Computed values

compound, space group, case, experiment, functional, remark, result
Rh3IrYCa, "R3m, No. 160", shear strain of +1.2% between the [0001] and [1-100] directions, -, CHGNet 0.3.0 (machine-learned potential), -, strain energy 0.315 meV per atom; τ_shear 0.467 GPa
TaW3, P4/mmm, -, -, LAK, -, DOS within ~0.2 eV of EF 0.325 states/eV per atom; mean Fermi speed 7.389 10⁵ m/s
TiS, P63/mmc, -3.6% uniaxial strain along [1-100], unstrained TiS (P63/mmc): volume = 15.18 Å³/atom (diffraction), HSE06 hybrid DFT, -, atomic volume 14.2 Å³ per atom
Al3AgSb2Te2, "P-4m2, No. 115", -, -, DSH, -, theoretical band gap 1.72 eV
palmierite-type Nb2Ba3O8, -, -, "a = 6.048, c = 21.289 Å (diffraction)", r2SCAN meta-GGA, -, unit cell dimension a 6.062 Å; lattice parameter c 21.36 Å; density ρ 5.319 g cm⁻³; average nearest-neighbour interatomic distance 2.030 Å; mean Nb–neighbor distance (4 nearest neighbors) 1.848 Å
ZnPd2MgSr, "I-4m2, No. 119", -, -, HSE06 hybrid DFT, -, DOS within ~0.2 eV of EF 0.289 states/eV per atom
Ga2Al4N3As3, P3m1, -, -, HSE06 hybrid DFT, -, atomic volume 16.2 Å³ per atom
CsLiMnTe2, I-4m2, +0.8% biaxial strain in the (001) plane, -, HSEsol, not the ground state, "maximum atom-resolved spin moment 4.623 μB; strain energy 0.557 meV per atom; average in-plane normal stress (+ tensile, − compressive) 0.347 GPa"
Al3PdFe2, "P-3m1, No. 164", -, -, r2SCAN+rVV10, -, E_f -0.38 eV atom⁻¹
L12 AgPt3, -, +1.6% biaxial strain parallel to (001), unstrained AgPt3 (Pm-3m): volume = 14.83 Å³/atom (diffraction), HSE06 hybrid DFT, -, atomic volume 15.7 Å³ per atom
Mg2SiSe4, "I-42m, No. 121", -, -, PBEsol+D3, doubtful: it relaxed to a cell whose proportions differ from the given one's by over 8%, E_f -0.90 eV atom⁻¹
Be2Hg2Zn3Te7, R3m, -, -, r2SCAN meta-GGA, -, harmonic mean of the directional hole effective masses 0.259 mₑ